formula & space group & functional & result & experiment \\
\hline
PbTi₂O₆ & C2/m & HSE06 & calculated direct band gap 2.70 eV; calculated band gap in the presence of spin-orbit coupling 2.38 eV; mass per unit volume 6.18 g cm⁻³; energy relative to the most stable decomposition products 33 meV/atom & - \\
ScVNi₂Sn₂ & R3m & HSE06 & calculated direct band gap 1.23 eV & - \\
monazite-type yttrium phosphate & - & HSE06 & calculated direct band gap 7.68 eV & YPO4 (I41/amd): optical gap 8.55 eV (powder, 7 K, exciton peak in VUV luminescence excitation spectrum) \\
Cu₂SiTe₂Se & Cmc2₁ & HSE06 & calculated direct band gap 1.33 eV; mass per unit volume 5.53 g cm⁻³; energy relative to the most stable decomposition products 37 meV/atom & - \\
wurtzite zinc telluride & P6₃mc & HSE06 & calculated direct band gap 2.18 eV; mass per unit volume 5.51 g cm⁻³; energy relative to the most stable decomposition products 6 meV/atom & ZnTe (F-43m): density 5.636 g/cm³ (300 K); ZnTe (P63mc): band gap 2.3 eV (nanostructure, micro-photoluminescence of single nanowires at room temperature) \\
CaGe₂O₅ & Pbam & HSE06 & calculated direct band gap 4.88 eV; calculated band gap in the presence of spin-orbit coupling 4.88 eV & - \\
B3 magnesium selenide & - & r2SCAN & calculated direct band gap 3.33 eV & band gap 4.05 eV (zinc blende, 300 K) \\
Zn₃TeO₆ (zinc orthotellurate) & C2/c & HSE06 & calculated direct band gap 3.32 eV & - \\